CaCu5-type LaNi5 (P6/mmm) by DFT (r2SCAN) → bulk modulus B 147 GPa; vs experiment: bulk modulus = 137.4 GPa (ultrasound)
Ni4BeSi7 (P-43m) by DFT (r2SCAN) → bulk modulus B 175 GPa
Zr6MnRu3Al2O2 (Imm2) by DFT (r2SCAN) → bulk modulus B 171 GPa
trigonal SrMn7O8 (P3m1, trigonal) by r²SCAN+U → bulk modulus B 107 GPa
cubic CoSc2S4 (Fd-3m, cubic) by DFT (r2SCAN) → bulk modulus B 81 GPa
orthorhombic ZnThO3 (Pnma, orthorhombic) by DFT (r2SCAN) → bulk modulus B 162 GPa
cubic SrCuO3 (Pm-3m, cubic) by DFT (r2SCAN) → bulk modulus B 150 GPa
rhombohedral Ge2Sb (R-3m, rhombohedral) by DFT (r2SCAN) → bulk modulus B 26 GPa
tetragonal Co2Mn2Si3PN8 (P-4, tetragonal) by DFT (r2SCAN) → bulk modulus B 205 GPa
monoclinic Mn2CoNi2Si (C2/m, monoclinic) by DFT (r2SCAN) → bulk modulus B 157 GPa
VPd4Cu3 (Im-3m) by DFT (r2SCAN) → bulk modulus B 170 GPa
Na2Mn3SiO6 (P31m) by r²SCAN+U → bulk modulus B 92 GPa